First-principles data

formula & symmetry & case & method & remark & result & observed \\
\hline
Th$_2$Cu & I4/mcm, No. 140 & neutral Cu self-interstitial (Cu$_{\mathrm{i}}$), 24-atom cell & r2SCAN & - & largest atomic shift in the host crystal 0.827 Å & - \\
Sc$_5$MnAl$_2$C$_2$ & I4/mmm, No. 139 & - & r2SCAN & - & magnetic moment per atom 0.3 μ_B/atom & - \\
TiSnS$_3$Se & Pm, No. 6 & ultrathin sheet, 1 layer & PBE+D3(BJ) & - & electronic density of states near the Fermi level (within about 0.2 eV) 0.193 states/eV per atom & - \\
(100)-oriented BaAl$_4$ surface & I4/mmm, No. 139 & 13.7 Å film & PBEsol & doubtful & electronic density of states near the Fermi level (within about 0.2 eV) 0.393 states/eV per atom & - \\
wurtzite GaP & P63mc & Hg substituting for Ga, 1 in 18 & PET-MAD-S 1.6 (machine-learned potential) & - & substitution energy E$_{sub}$ 1.8 eV & - \\
ordered In$_{0.8}$Ga$_{0.2}$P & R3m, No. 160 & - & PBEsol & - & lattice constant a 4.095 Å; length of lattice vector c 50.25 Å & - \\
Mg$_2$ZnCd$_5$O$_8$ & Cm, No. 8 & - & AM05 & - & conduction-band effective mass 0.14 m0 & - \\
(100)-oriented Cu2Sb-type manganese aluminum germanide surface & - & 9.6 Å film & PBE & doubtful: it includes the strain energy of another functional's geometry & surface energy per unit area 1.4 J m⁻² & - \\
(001)-oriented tetragonal barium peroxide surface & I4/mmm, No. 139 & 6.9 Å film & HSE06@PBE & - & theoretical E$_g$^dir 4.246 eV & - \\
ordered Hf$_{0.75}$Zr$_{0.25}$O$_2$ & Amm2, No. 38 & neutral missing O atom (v$_{\mathrm{O}}$) (site 3 of 6), 24-atom cell, from the pure elements & PW91 & doubtful: it includes the strain energy of another functional's geometry & defect formation enthalpy ΔH$_f$ 6.0 eV & - \\
tetrataenite (NiFe) & - & - & LDA & - & magnetic moment per atom 1.6 μ_B/atom & Fe0.5Ni0.5 (alloy, Fm-3m): saturation moment per atom 1.69 μB (experimental value quoted from Swartzendruber et al.) \\
HfSn$_2$Se$_6$ & - & ultrathin sheet & PBEsol & - & lattice constant a 3.769 Å; lattice parameter b 19.75 Å; mean NN distance 2.684 Å; distance between the outermost atomic planes 3.189 Å; average bond length from Se to its 3 closest atoms 2.698 Å & - \\
(10-10)-oriented Cu$_2$InAlO$_4$ surface & P-3m1, No. 164 & 13.3 Å film & r²SCAN+rVV10 & doubtful: it includes the strain energy of another functional's geometry & surface energy per unit area 0.7 J m⁻² & - \\
Ga5P2As2Sb & I-4m2 & (100) surface, 4.0 Å film & PBE & - & electron affinity χ 3.8 eV & - \\
YSc$_2$AlN$_4$ & P2/m, No. 10 & - & SevenNet-l3i5 (machine-learned potential) & - & ΔE$_f$ -1.5 eV/atom & - \\
Sc$_3$TaO$_7$ & C222$_1$, No. 20 & - & PBE & doubtful: it includes the strain energy of another functional's geometry & ΔE$_f$ -3.2 eV/atom & - \\
Tl$_6$SiGeF$_{14}$ & Cmmm, No. 65 & - & PET-MAD-S 1.6 (machine-learned potential) & - & ΔE$_f$ -2.5 eV/atom & - \\
(010)-oriented CoNiSi$_2$ surface & Pmc2$_1$, No. 26 & 5.8 Å film & LDA & - & WF 4.3 eV & - \\
LiPd$_2$Sn & Fm-3m, No. 225 & neutral missing Pd atom (v$_{\mathrm{Pd}}$), 32-atom cell & r2SCAN & - & electronic density of states near the Fermi level (within about 0.4 eV) 0.360 states/eV per atom & - \\
BiSbS$_3$ & Cm, No. 8 & ultrathin sheet, 2 layers & PBE+D3 & doubtful & electron affinity χ 4.9 eV & - \\
Y3ScHfZrO10 & Cm & - & SevenNet-0 (machine-learned potential) & - & bulk modulus B 143 GPa & - \\
ScAl2N3 & Cm & - & PBE & doubtful: it includes the strain energy of another functional's geometry & ΔE$_f$ -1.5 eV/atom & - \\
Sn$_2$Ge$_3$Se$_2$S$_3$ & Cm, No. 8 & - & SevenNet-l3i5 (machine-learned potential) & - & volume 25 A^3/atom & - \\
NiSnO$_2$Cl$_2$ & Pmm2, No. 25 & - & rev-vdW-DF2 & - & magnetic moment per atom 0.3 μ_B/atom & - \\